Computed values

[LDA] HgCdSTe (P3m1, No. 156), uniaxial strain ∥ [11-20]: +1.5% (remark: without LO-TO splitting): highest-frequency Γ mode without LO–TO splitting = 273 cm-1
[PBE+D3] trigonal Te (P3121), -1% uniaxial strain along [11-20] (remark: without LO-TO splitting): highest-frequency Γ mode without LO–TO splitting = 126 cm-1; vs expt.: unstrained Te (crystalline tellurium, P3121): highest zone-centre phonon 142 cm⁻¹ (Raman scattering)
[PBE] K2LiBiCl6 (P4/mmm) (remark: without LO-TO splitting): highest-frequency Γ mode without LO–TO splitting = 254 cm-1
[SevenNet-l3i5 (machine-learned potential)] gallium indium hafnium nitride Ga2InHf2N5 (R-3m, No. 166) (remark: without LO-TO splitting): highest-frequency Γ mode without LO–TO splitting = 590 cm-1
[SevenNet-l3i5 (machine-learned potential)] CuCr4VS8 (F-43m) (remark: not the ground state; without LO-TO splitting): highest-frequency Γ mode without LO–TO splitting = 368 cm-1
[LDA] cadmium zinc oxide CdZn3O4 (C2/m, No. 12) (remark: without LO-TO splitting): highest-frequency Γ mode without LO–TO splitting = 519 cm-1
[PBEsol] molybdenum nitride MoN (P6_3/mmc, No. 194), -2.4% (0001) biaxial strain (remark: without LO-TO splitting): highest-frequency Γ mode without LO–TO splitting = 650 cm-1
[PBEsol] ZrTaC2 (P4/mmm) (remark: without LO-TO splitting): highest-frequency Γ mode without LO–TO splitting = 633 cm-1